- LiHf2N3 (space group C2/m): r2SCAN length of lattice vector a 5.552 Å, length of lattice vector b 3.206 Å, lattice parameter c 7.715 Å, density 9.816 g/cm³, mean nearest-neighbour distance 2.177 Å, mean bond length at the Hf site for 6-fold coordination 2.213 Å
- MgZnGa2Al2O8 (space group Imm2, orthorhombic), neutral Ga_Al center, 28-atom simulation cell, with respect to the elemental phases: MACE-MPA-0 (machine-learned potential) defect formation energy 2.94 eV
- Mg2CdN2 (space group I4/mmm), (110) surface, 6.6 Å film: PBEsol theoretical VBM–CBM gap 0.53 eV
- MnGa2O4 (space group I-4), Al substituting for Ga (site 2 of 2), 1 in 10: PBEsol+DMFT largest persistent d-electron local moment in the paramagnet 4.836 μ_B, largest instantaneous d-shell magnetic moment 4.853 μ_B
- Bi2GeO5 (space group Cmc21, orthorhombic): r2SCAN formation energy -1.56 eV per atom
- Hf2NbC3 (space group P-3m1), (10-10) surface, 11.1 Å film: r2SCAN γ_surf 3.69 J/m²
- Pd2Si (space group P4/nmm, tetragonal), Ge_Si center, 1/8 substitution: r2SCAN DOS within ~0.4 eV of E_F 0.172 states/eV per atom
- Pt2B (space group Pnnm, orthorhombic), (010) slab, 13.9-Å-thick slab: HSE06 theoretical VBM–CBM gap 0.00 eV
- Co3PdNi6 (space group P21/m): r2SCAN net magnetic moment μ 1.02 μB/atom
- MgRh2Si (space group Fm-3m, cubic), (110) slab, 6.3-Å-thick slab: PBEsol γ_surf 1.59 J/m²
- In2GaAlSe6 (space group C2/c, monoclinic), (001) slab, 7.9-Å-thick slab: HSE06 theoretical VBM–CBM gap 2.22 eV
- ordered Mg0.5Zn0.5Sc (space group P4/mmm, tetragonal), neutral Sc_Mg center, 32-atom simulation cell, with respect to the elemental phases: PBEsol defect formation energy 0.58 eV
- Cu2ZnSnSe4 (space group I-42m), Ag substituting for Cu, 1 in 8: LDA (remark: doubtful: it includes the strain energy of another functional's geometry) ΔE_sub 0.31 eV
- Tb3Y2Ru2O12 (space group C2/m, monoclinic): HLE17 (remark: doubtful) DOS within ~0.4 eV of E_F 0.442 states/eV per atom
- Ru4Co4NiRh3 (space group Fmm2, orthorhombic): PBEsol DOS within ~0.4 eV of E_F 1.329 states/eV per atom, spin polarisation near the Fermi level -14.03 %, largest single-site spin moment (m_max) 1.453 μ_B, ΔH_mix relative to RuCoNi (Pmm2) and RuCoRh (Pmm2) 4.377 meV atom⁻¹
- Y4Al2O (space group I4/mmm, tetragonal), (100) slab, 11.4-Å-thick slab: r2SCAN DOS within ~0.2 eV of E_F 0.736 states/eV per atom
- BeHg2PbS4 (space group P-42m, tetragonal): PBEsol threshold energy for strong absorption (10 per micrometer) 1.551 eV, reflectance at 589 nm 33.07 %, index of refraction n for 589 nm light 3.586, optical constant k at λ = 589 nm 0.633, index of refraction n for 193 nm light 1.719, optical constant k at λ = 193 nm 1.709
- Ir2Rh (space group P4/mmm): rev-vdW-DF2 DOS within ~0.2 eV of E_F 1.057 states/eV per atom
- BaTi4S8 (space group R-3m), neutral Ba interstitial, 26-atom cell: HSE03 DOS within ~0.4 eV of E_F 0.483 states/eV per atom
- CdGaSbTe (space group R3m, rhombohedral), (11-20) slab, 4.4-Å-thick slab: HSE06 theoretical VBM–CBM gap 2.25 eV
- Li2TlAlSe4 (space group I-4, tetragonal), neutral V_Li center (site 2 of 2), periodic cell with 32 atoms: SOGGA theoretical largest energy gap near the Fermi level 1.255 eV, theoretical HOMO-LUMO energy gap ΔE_HL 0.000 eV
- CrSbS3 (space group Pnma, orthorhombic): PBEsol largest single-site spin moment (m_max) 2.712 μ_B [observed: ordered moment = 2.37 μB (for Cr, neutron powder diffraction)]
- In2O3 (space group C2/m, monoclinic), (001) slab, 19.8-Å-thick slab: HSE06@PBE theoretical smallest valence-to-conduction band gap at the same k-point 2.345 eV [observed: bulk In2O3 (Ia-3): band gap = 2.6 eV]
- CsKZn2As2 (space group P-3m1, trigonal), (11-20) slab, 8.4-Å-thick slab: PBEsol theoretical VBM–CBM gap 1.14 eV